At the LDA level, CoMn3 (P4/nmm) shows an atomic volume of 9.9 Å3/atom. At the HSE06 level, Mo3Rh2Ni (P-6m2) shows a theoretical electronic band gap of 0.00 eV. According to SevenNet-0 (machine-learned potential), V6SnSb (Pm-3) has a polycrystalline longitudinal sound velocity of 5.339 km s⁻¹, a speed of sound (shear waves, polycrystal) of 2.494 km s⁻¹ and a θD from elastic constants of 337.7 K. At the GFN1-xTB (tight binding) level, In4NP2As (Pm) shows an atomic volume of 24.3 Å3/atom. At the PBEsol level, Pd2HfGe2 (I4/mmm) shows an E_form of -0.52 eV atom⁻¹. According to r²SCAN+SOC, Zr2CoNiSi2 (C2/m) (uniaxial ε_[100] = +1.5%, ε⊥ = 0) has a theoretical electronic band gap of 0.00 eV. At the rev-vdW-DF2 level, Mo3VS2Se6 (P3m1) (on the lattice of Hf3VS2Se6) shows a mean density of states in a window of roughly ±0.4 eV centred on EF of 0.852 states/eV per atom, a spin polarisation near the Fermi level of 23.22 % and a highest spin magnetic moment among all atomic sites of 1.316 Bohr magnetons. According to LDA, diniobium pentoxide (Nb2O5) (P-1) (at p = 4 GPa) has a hole effective mass (harmonic mean over directions) of 2.056 m0. According to PBEsol, Mn3CuAl4 (Pmmm) has a mean density of states in a window of roughly ±0.2 eV centred on EF of 0.826 states/eV per atom, a spin polarisation near the Fermi level of -49.53 % and a highest spin magnetic moment among all atomic sites of 1.932 Bohr magnetons. According to rev-vdW-DF2, WPt4SSe9 (P3m1) has a mean density of states in a window of roughly ±0.4 eV centred on EF of 0.336 states/eV per atom. At the r2SCAN level, Ta2Co (I4/mcm) (-1% (110) biaxial strain) shows an atomic volume of 15.2 Å3/atom. In the lab, unstrained Ta2Co (I4/mcm) shows a volume of 15.49 Å³/atom (diffraction). According to r2SCAN, Ag3In2 (P-3m1) has a mean density of states in a window of roughly ±0.2 eV centred on EF of 0.254 states/eV per atom.